DFT results

AlPd4RuI2, 2D sheet by DFT-PBEsol => work function φ 4.78 eV
rock-salt HfN (Fm-3m) by RPBE => volume per atom 12.0 Å³/atom; vs experiment: volume = 11.53 Å³/atom (diffraction)
L12 Ni3Mn (Pm-3m) by WC => magnetic moment 1.15 Bohr magnetons per atom; vs experiment: saturation moment per atom = 1.1 μB (Cu3Au type, 0 K, ordered)
GeSi5 (I-4m2, no. 119), -1.5% equibiaxial strain in (110) by GFN1-xTB (tight binding) => volume per atom 22.0 Å³/atom
zinc-blende BeSe, uniaxially strained by -2% along [110] by HSE06@PBE => calculated lowest direct bandgap 5.355 eV; vs experiment: unstrained BeSe (zincblende, F-43m): smallest direct gap = 5.5 eV (direct gap at zone centre)
ordered Al0.5Ga1.5O3 (R3, no. 146), -1.5% equibiaxial strain in (0001) by HSE06@PBE => calculated bandgap 4.91 eV; vs experiment: Al0.5Ga1.5O3 (alloy, monoclinic beta, C2/m): band gap = 5.15 eV (film, XPS energy loss onset)
PtPdS2 (P-3m1, no. 164) by DFT-PBEsol => density of states within about 0.2 eV of the Fermi energy 0.418 states/eV per atom, ⟨v_F⟩ 3.724 10⁵ m/s
InGaO3 (P63/mmc) by DFT-PBE => unit-cell parameter a 3.369 angstrom, unit-cell parameter c 12.22 angstrom, density 6.429 g/cm3, ⟨d_NN⟩ 2.017 angstrom, d_min(O–first shell) 1.945 angstrom, maximum distance from O to its first-shell neighbors 2.218 angstrom; vs experiment: a = 3.31, c = 12.039 Å (database record of J. Inorg. Nucl. Chem. 30)
AgIn2Au3 (C2/m, no. 12) by WC => volume per atom 18.9 Å³/atom
Zn2PBr (R3m, no. 160), +2% equibiaxial strain in (0001) by PBE+D3(BJ) => volume per atom 24.0 Å³/atom
Pd2Ni2GeSi (P-6) by DFT-PBE => formation energy from the elements -0.54 eV per atom
B2 ScRu (Pm-3m), +3% biaxial strain in the (111) plane by DFT (LDA) => density of states within about 0.2 eV of the Fermi energy 0.928 states/eV per atom, ⟨v_F⟩ 4.999 10⁵ m/s, E_strain 19.59 meV per atom, average of the two in-plane principal stresses (tension taken as positive) 6.347 GPa